Calculated properties

crystal, symmetry, case, method, result, experiment
GdMg3Rh3, "R3c, #161", -, DFT (PBE), volume 18.4 Å³/atom, -
TlSe-type KInS2, "I4/mcm, #140", -, DFT (r2SCAN), net moment 0.00 μB/atom, -
BaMgSiO4, P63, -, DFT (r2SCAN), shear modulus 34 GPa; Young's modulus 89 GPa, -
Fe2GeS4, I-42m, -, DFT (r2SCAN), density 3.56 g/cm³; energy above competing phases 18 meV/atom; cohesive energy 4.05 eV/atom, -
Yb3Pd4Ge4, Immm, -, DFT (PBE), density 9.82 g/cm³; energy above competing phases 6 meV/atom; cohesive energy 3.95 eV/atom; states at Fermi level 0.81 per eV per atom, -
PdS2, "P-3m1, #164", -, vdW-DF-cx, calculated band gap 0.00 eV, "PdS2 (Pbca): band gap = 0.8 eV (powder, upper end of quoted experimental range 0.7-0.8 eV)"
Zr2BAs, "R-3m, #166", -, DFT (r2SCAN), bulk modulus 144 GPa, -
CsCoHfI7, "R3m, #160", -, DFT (PBE), largest atomic moment 2.23 μB; magnetisation 0.00 T; lead of parallel spins over the best other order -11 meV per magnetic atom, -
ordered K0.5Li0.5OsO3, "P63/mmc, #194", -, DFT (r2SCAN), energy of formation -1.47 eV/atom, -
1:2 ordered perovskite Ba3CoNb2O9, -, -, r2SCAN+U, calculated least direct gap 2.70 eV, -
thortveitite-type Mg2As2O7, C2/m, -, hybrid DFT (HSE06), calculated band gap 5.56 eV, -
Na3BeICl4, "P4/nmm, #129", -, DFT (PBE), calculated least direct gap 4.69 eV, -
NaMgBO3, "C2/c, #15", -, hybrid DFT (HSE06), calculated least direct gap 5.66 eV, -
BiSiSe3, R-3, -, a fit to the RPA's screening (on r2SCAN's bands), inverse range of the screening 1.18 Å⁻¹, -
Fe9Si3O16, "R3m, #160", -, r2SCAN+U, density 4.89 g/cm³; energy above competing phases 21 meV/atom, -
Ni7In2Si8O26, P1, compare: mixture, RPBE against the same mixture, energy in RPBE above the mixture of its competing phases 54 meV per atom, -
LiTlTe, "Pnma, #62", -, r2SCAN+rVV10, net moment 0.00 μB/atom, -
TlAs4O6Br, P6/mmm, -, rev-vdW-DF2, calculated band gap 2.99 eV, -
Hf2MoBe3, "P63/mmc, #194", -, DFT (r2SCAN), energy of formation -0.04 eV/atom, -
ZnMnF5, "C2/c, #15", -, r2SCAN+U+rVV10, energy of formation -2.61 eV/atom, -
MnCr(BO3)2, "P-1, #2", -, DFT (PBE), density 4.12 g/cm³; cohesive energy 5.99 eV/atom, -
Ba2FeOsO6, "Fm-3m, #225", -, DFT (r2SCAN), energy of formation -2.21 eV/atom, -
rhombohedral CsGeCl3, -, -, DFT (r2SCAN), density 3.17 g/cm³; energy above competing phases -24 meV/atom; cohesive energy 3.21 eV/atom, CsGeCl3 (hexagonal): density = 3.15 g/cm³ (298 K)
spinel-type Li2MoO4, -, -, hybrid DFT (HSE06), calculated least direct gap 5.49 eV, -
K2PdBrF3, "Amm2, #38", -, r2SCAN+rVV10, energy of formation -2.14 eV/atom, -
Sr3TiTcO7, "I4mm, #107", -, r2SCAN+U, energy of formation -3.02 eV/atom, -
CoIn2, "Fddd, #70", -, DFT (r2SCAN), energy of formation 0.04 eV/atom, -
CsFeScTe3, Cmcm, -, r2SCAN+rVV10, largest atomic moment 3.28 μB; magnetisation 0.00 T; size of the spin polarisation at Fermi level 0.0 %; lead of parallel spins over the best other order -43.4 meV per magnetic atom, -
NaBiO3, "Pnna, #52", -, hybrid DFT (HSE06), calculated least direct gap 1.98 eV, -
Mn(HCO3)2, "Pbca, #61", -, "PBEsol+DMFT at 600 K, paramagnetic", largest instantaneous local moment along one axis by DMFT 4.87 μB; paramagnet's largest lasting local moment along one axis by DMFT 4.9 μB; gap of the paramagnet by DMFT 4.7 eV, -
Sr2Ca5N10, "C2/m, #12", -, DFT (r2SCAN), energy of formation -0.68 eV/atom, -
ZnMn2Se4, "Fd-3m, #227", "double counting: fixed, kelvin: 600", "PBEsol+DMFT at 600 K with a fixed double counting, paramagnetic", paramagnet's gap by DMFT 0.0 eV; paramagnet's largest lasting local moment along one axis by DMFT 3.9 μB; largest instantaneous local moment along one axis by DMFT 4.05 μB, -